First-principles data

La3Si7 [Cmmm] | DFT-PBEsol | formation energy: -0.38 eV/atom
PdNi3Ge2Si2 [Pm], 7.5 GPa | DFT-PBEsol | longest distance from Pd to its first shell of neighbours: 2.941 Å | change in volume: -4.071 %
Y3Sc2AlN6 [P3m1] | hybrid DFT (HSE06) | computed band gap: 1.14 eV
ordered Ga0.75Al0.25N [P3m1], biaxially strained by -0.5% in the (0001) plane | DFT (LDA) | electron effective mass: 0.23 m_e
MgSb [Pbca] | DFT (LDA) | volume: 27.3 Å³/atom
rock-salt tin monophosphide [Fm-3m], uniaxially strained by +4.5% along [001], zero transverse strain | PBE+D3(BJ) | lowest optical phonon at the zone centre (negative if imaginary): -100.9 cm⁻¹
ordered Sc0.25Ga0.5Al0.25N [P-42m] | DFT-PBE | hole mass (harmonic mean over directions): 1.633 m_e
ordered HgS0.4Se0.4Te0.2 [R3m] | PET-OMat-S (machine-learned potential) | elastic constant C44: 13.47 GPa
PbCd2SeTe2 [Cm] | SevenNet-0 (machine-learned potential) (remark: without LO-TO splitting) | highest zone-center phonon: 158 cm-1
MgAl2ZrO6 [P4/mmm] | DFT-PBEsol | lowest optical phonon at the zone centre (negative if imaginary): -235.5 cm⁻¹
mercury (Hg) [P6/mmm] | DFT-PBE (remark: doubtful) | volume: 30.2 Å³/atom [measured: Hg (P21/c): volume 45.13 Å³/atom (diffraction)]
AgAlCl4 [P-42c] | DFT-PBEsol | electron effective mass: 0.44 m_e
rock-salt aluminum nitride, biaxially strained by -3% in the (001) plane | PBEsol+D3(BJ) | energy relative to the unstrained cell: 29.27 meV/atom | mean in-plane stress, positive in tension: -19.96 GPa
Hf2VTiSi4 [Pm] | SevenNet-0 (machine-learned potential) | bulk modulus: 148 GPa
CrTiCN [Pm] | DFT-PBEsol | magnetic moment: 0.00 μB/atom
TaPF [P3m1], uniaxial [1-100] strain of +2% | PBE+D3(BJ) | volume: 16.6 Å³/atom